Comparing methods with experiment: volume

Sr3Sn5 (Cmcm). Calculations give 32.11 Å³/atom with PBE, 31.77 Å³/atom with r2SCAN, 31.7 Å³/atom with HSE06, 30.29 Å³/atom with PBEsol and 32.27 Å³/atom with SevenNet-0 (machine-learned potential). Measurements give 30.90 Å³/atom (diffraction).

Tl2Cr2O7 (P-1). Calculations give 16.78 Å³/atom with r2SCAN and 15.93 Å³/atom with r2SCAN+rVV10. Experiment gives 16.72 Å³/atom (diffraction).

Ba2Co(OH)6 (P21/c). Calculations give 11.03 Å³/atom with PBE, 11.1 Å³/atom with SevenNet-l3i5 (machine-learned potential) and 10.65 Å³/atom with r2SCAN+U. Measurements give 10.73 Å³/atom (298 K, diffraction).

DyGa (Cmcm). Calculations give 23.63 Å³/atom with r2SCAN, 24.02 Å³/atom with PBE and 23.33 Å³/atom with r2SCAN+rVV10. Experiment gives 24.02 Å³/atom (diffraction).

CeAg2In (Fm-3m). Calculations give 22.72 Å³/atom with SevenNet-0 (machine-learned potential), 22.71 Å³/atom with r2SCAN, 21.38 Å³/atom with PBEsol, 21 Å³/atom with PBEsol+D3 and 22.65 Å³/atom with PET-OMat-S (machine-learned potential). In the lab it is 22.45 Å³/atom (diffraction).

KBe2B3O7 (C2/c). Calculations give 10.66 Å³/atom with r2SCAN. In the lab it is 10.75 Å³/atom (293 K, diffraction).

Nb3Se4 (P63/m). Calculations give 21.58 Å³/atom with HSE06, 22.02 Å³/atom with r2SCAN, 22.11 Å³/atom with PET-MAD-S 1.6 (machine-learned potential), 21.16 Å³/atom with PBEsol and 20.71 Å³/atom with LDA. Experiment gives 21.48 Å³/atom (diffraction).

Na2Ga2As3 (P21/c). Calculations give 22.76 Å³/atom with r2SCAN. Measurements give 22.81 Å³/atom (diffraction).

(CH9N6)(C2H3O2N6) (P-1). Calculations give 8.58 Å³/atom with r2SCAN+rVV10 and 8.94 Å³/atom with HSE06+D3. Measurements give 9.03 Å³/atom (173 K, diffraction) and 9.06 Å³/atom (200 K, diffraction).

C6H8CoO4 (C2/c). Calculations give 8.88 Å³/atom with r2SCAN+rVV10. Measurements give 9.14 Å³/atom (120 K, diffraction).

L21 ScNi2Sn. Calculations give 14.81 Å³/atom with r2SCAN+rVV10, 14.18 Å³/atom with LDA, 15.39 Å³/atom with PBE, 14.97 Å³/atom with r2SCAN and 14.73 Å³/atom with PBEsol. Measurements give 15.10 Å³/atom (diffraction).

Na3HoSi2O7 (P63/m). Calculations give 13.42 Å³/atom with r2SCAN. In the lab it is 13.59 Å³/atom (294 K, diffraction).

Cs2ZnSn3Se8 (P212121). Calculations give 32.38 Å³/atom with r2SCAN+rVV10, 32.97 Å³/atom with optB88-vdW, 29.88 Å³/atom with LDA, 34.18 Å³/atom with SCAN and 32.03 Å³/atom with PBEsol. Experiment gives 32.44 Å³/atom (293 K, diffraction).

Zr9S2 (I41/amd). Calculations give 21.03 Å³/atom with r2SCAN. In the lab it is 20.77 Å³/atom (diffraction).

wurtzite ZnS (P63mc). Calculations give 19.98 Å³/atom with HSE06, 20.2 Å³/atom with PBE, 19.25 Å³/atom with PBEsol, 19.57 Å³/atom with r2SCAN and 19.6 Å³/atom with r2SCANh. Measurements give 19.81 Å³/atom (diffraction).

C14H10O10 (P-1). Calculations give 8.7 Å³/atom with r2SCAN+rVV10. In the lab it is 9.08 Å³/atom (100 K, diffraction).